First-principles data

Task: estimate the r²SCAN result for MoVC [I-42d, #122].
Answer: mass density 7.399 g/cm3, average nearest-neighbor distance 2.026 Å, unit-cell edge length a 6.917 Å, cell parameter along the c axis 5.963 Å and mean Mo-site bond distance (CN = 3) 2.086 Å

Q: What does r²SCAN give for Li2InBiTe4 [P2/m, #10]?
A: The mass density is 6.139 g/cm3, the average nearest-neighbor distance is 3.019 Å, the unit-cell edge length a is 7.467 Å, the lattice constant b is 4.323 Å, the cell parameter along the c axis is 7.513 Å and the conventional unit cell angle β is 108.9 °.

Q: What does HSE06 give for SrHSCl [P63mc, #186]?
A: The mass density is 2.222 g/cm3, the average nearest-neighbor distance is 2.155 Å, the unit-cell edge length a is 4.564 Å, the cell parameter along the c axis is 12.94 Å and the mean Cl-site bond distance (CN = 6) is 3.271 Å.

Task: estimate the r²SCAN result for sodium hafnate [C2/c, #15].
Answer: mass density 5.124 g/cm3, average nearest-neighbor distance 2.079 Å, unit-cell edge length a 10.06 Å, lattice constant b 6.635 Å, cell parameter along the c axis 5.864 Å and conventional unit cell angle β 115.6 °

Q: What does HSE06 give for YInSi2O7 [C2, #5]?
A: The mass density is 4.511 g/cm3, the average nearest-neighbor distance is 1.728 Å, the unit-cell edge length a is 6.751 Å, the lattice constant b is 8.787 Å, the cell parameter along the c axis is 4.714 Å and the conventional unit cell angle β is 101.8 °.

Task: estimate the r²SCAN result for PdPt5Cu2 [I4/mmm, #139].
Answer: mass density 17.47 g/cm3, average nearest-neighbor distance 2.728 Å, unit-cell edge length a 5.457 Å, cell parameter along the c axis 7.716 Å, mean Pd–neighbor distance (12 nearest neighbors) 2.728 Å and mean Pt–neighbor distance (12 nearest neighbors) 2.728 Å

Task: estimate the PBEsol result for NiSn [Pmmn, #59].
Answer: mass density 9.058 g/cm3, average nearest-neighbor distance 2.509 Å, unit-cell edge length a 3.519 Å, lattice constant b 3.553 Å, cell parameter along the c axis 5.201 Å and mean Sn-site bond distance (CN = 6) 2.622 Å

Task: estimate the r²SCAN result for YHf2N3 [P-3m1, #164].
Answer: mass density 10.87 g/cm3, average nearest-neighbor distance 2.280 Å, unit-cell edge length a 3.263 Å, cell parameter along the c axis 8.085 Å and mean Hf-site bond distance (CN = 6) 2.268 Å

Task: estimate the rev-vdW-DF2 result for AsTeCl [P63mc, #186].
Answer: mass density 4.874 g/cm3, average nearest-neighbor distance 2.789 Å, unit-cell edge length a 3.914 Å and mean Te-site bond distance (CN = 3) 2.780 Å

Task: estimate the r²SCAN result for InAl3AsSb3 [R3m, #160].
Answer: mass density 4.525 g/cm3, average nearest-neighbor distance 2.615 Å, unit-cell edge length a 4.357 Å, cell parameter along the c axis 42.59 Å and mean As-site bond distance (CN = 4) 2.611 Å

Q: What does r²SCAN give for AuCuHgSnS4 [I-4, #82]?
A: The mass density is 6.467 g/cm3, the average nearest-neighbor distance is 2.372 Å, the unit-cell edge length a is 5.728 Å, the cell parameter along the c axis is 11.08 Å and the mean Sn-site bond distance (CN = 4) is 2.449 Å.

Q: What does r²SCAN give for LaPt2Si2 [I4/mmm, #139]?
A: The mass density is 10.59 g/cm3, the average nearest-neighbor distance is 2.639 Å, the unit-cell edge length a is 4.293 Å, the cell parameter along the c axis is 9.958 Å and the mean Pt-site bond distance (CN = 4) is 2.485 Å.

Q: What does r²SCAN give for La2NiAg [P4/mmm, #123]?
A: The mass density is 7.449 g/cm3, the average nearest-neighbor distance is 3.124 Å, the unit-cell edge length a is 3.636 Å, the cell parameter along the c axis is 7.493 Å and the mean La-site bond distance (CN = 13) is 3.335 Å.

Q: What does r²SCAN give for MgZnSSe [R3m, #160]?
A: The mass density is 3.669 g/cm3, the average nearest-neighbor distance is 2.394 Å, the unit-cell edge length a is 4.007 Å, the cell parameter along the c axis is 19.60 Å and the mean Mg-site bond distance (CN = 4) is 2.475 Å.

Task: estimate the r²SCAN result for Rb2LiGaF6 [Fm-3m, #225].
Answer: mass density 4.429 g/cm3, average nearest-neighbor distance 2.133 Å, unit-cell edge length a 8.155 Å and mean Rb-site bond distance (CN = 12) 2.886 Å
In the lab, it shows a = 8.208 Å (powder, X-ray diffraction).

Q: What does r²SCAN give for V3Li [Cmmm, #65]?
A: The mass density is 4.757 g/cm3, the average nearest-neighbor distance is 2.489 Å, the unit-cell edge length a is 3.025 Å, the lattice constant b is 3.954 Å, the cell parameter along the c axis is 9.326 Å and the mean Li-site bond distance (CN = 14) is 2.901 Å.